## AgF3Mn (R-3c, no. 167)
r2SCAN+U results
maximum magnetic moment on an individual atom: 4.25 μ_B
volume magnetization μ_0M: 0.00 T
lowest energy among non-FM spin configurations, referenced to FM: -25 meV per magnetic atom

## Co16Si7Ta6 G phase
r²SCAN results
magnetic moment per atom: 0.0 μB/atom

## AuCs2I7 (I4/mmm, no. 139)
r2SCAN+rVV10 results
calculated band gap: 0.9 eV

## F7KRh (R3, no. 146)
r²SCAN results
crystal density: 3.35 g/cc
energy above the lowest-energy combination of other phases: 66 meV/atom
energy of cohesion: 3.16 eV atom⁻¹

## CoLiO2 (C2/m, no. 12)
r²SCAN results
volume: 8 A^3/atom
expt.: CoLiO2 (R-3m): volume = 8.06 Å³/atom (diffraction)

## LuCoO3 perovskite (Pnma)
GGA-PBE results
magnetic moment per atom: 0.0 μB/atom

## Br5Fe3O2 (Imm2, no. 44)
PBE+U results
formation enthalpy: -0.9 eV atom⁻¹

## Ni5V2O8F4 (P-1)
r2SCAN+rVV10 results
maximum magnetic moment on an individual atom: 1.65 μ_B
volume magnetization μ_0M: 0.00 T
lowest energy among non-FM spin configurations, referenced to FM: -8 meV per magnetic atom